compound  space group  system  method  remark  result  expt.
Fe7CuC2  P4/mmm  -  PBE  -  density of states at the Fermi energy 0.507 states/eV per atom; spin polarization around the Fermi energy -29.16 %; max. atomic spin moment ms 2.914 μ_B  -
Ga3PAs2  I-4m2  -  PBE+D3  -  mean atomic volume 22.5 Å^3/atom  -
CdPbSSe  P3m1  uniaxially strained by -1% along [11-20]  r²SCAN  doubtful  CBM effective mass 0.28 m0  -
Li2HfWO6  P4/m  -  revPBE  doubtful  CBM effective mass 0.68 m0  -
monoclinic WO3  P21/c  -1% (001) biaxial strain  PBEsol  -  mean atomic volume 13.5 Å^3/atom  unstrained WO3 (P21/c): volume = 13.22 Å³/atom (diffraction)
B2AlSb3  Imm2  -  vdW-DF  -  polycrystalline longitudinal sound velocity 5.217 km s⁻¹; isotropic aggregate VS 3.239 km s⁻¹; Debye characteristic temperature from elastic data 373.3 K  -
M'-TaYO4  P2/c  -  PBEsol  -  harmonic mean of the directional hole effective masses 1.832 m0  -
PtS2  P-3m1  uniaxially strained by -0.8% along [1-100]  PBE0  -  calculated band gap Eg 1.12 eV  unstrained PtS2 (P-3m1): band gap = 0.95 eV (layer-type structure)